HSE06 hybrid DFT gives MgO2Zn (No. 216) a calculated least direct gap of 3.50 eV. Measurements on MgO2Zn (alloy, P63mc) find a band gap of 4.5 eV (film).

r2SCAN meta-GGA gives KRbSe2Te (No. 14) a calculated least direct gap of 1.17 eV.

HSE06 hybrid DFT predicts that AuS7Sm3Sn (No. 173) (remark: 4f levels left out) has a calculated least direct gap of 2.71 eV.

HSE06 hybrid DFT predicts that F3HgNa (No. 161) has a calculated least direct gap of 3.43 eV.

HSE06 hybrid DFT gives cesium hexachloroantimonate(V) (No. 148) a calculated least direct gap of 3.48 eV.

HSE06 hybrid DFT predicts that NaNbS2 (No. 187) has a calculated least direct gap of 1.83 eV.

HSE06 hybrid DFT predicts that chalcopyrite silver aluminium sulfide has a calculated least direct gap of 3.20 eV. As measured, it has a band gap of 3.13 eV (chalcopyrite).

vdW-DF3-opt2 gives F5K (No. 42) a calculated least direct gap of 1.68 eV.

r2SCAN+rVV10 gives rubidium hexaiodotellurate (No. 225) a calculated least direct gap of 1.77 eV.

HSE06 hybrid DFT predicts that Na2BaZrS4 (I-42d) has a calculated least direct gap of 3.68 eV.

HSE06+D3 gives Br5Cd3I (No. 8) a calculated least direct gap of 3.88 eV, a density of 5.43 g/cm³ and an energy above competing phases of 6 meV/atom.

HSE06 hybrid DFT predicts that rhombohedral ZnIn2S4 (R3m) has a calculated least direct gap of 1.04 eV. In the lab, it shows a band gap of 2.86 eV (300 K, direct, allowed, optical).

HSE06 hybrid DFT gives 2H-molybdenum disulphide a calculated least direct gap of 2.17 eV.

HSE06 hybrid DFT predicts that CaHLi2N (No. 156) has a calculated least direct gap of 3.10 eV.

HSE06 hybrid DFT predicts that I2S2 (No. 41) has a calculated least direct gap of 2.29 eV.

r2SCAN+rVV10 predicts that vanadium(V) oxide (No. 11) has a calculated least direct gap of 2.69 eV. Measurements on V2O5 (Pmmn) find a smallest direct gap of 2.3 eV (powder, diffuse reflectance).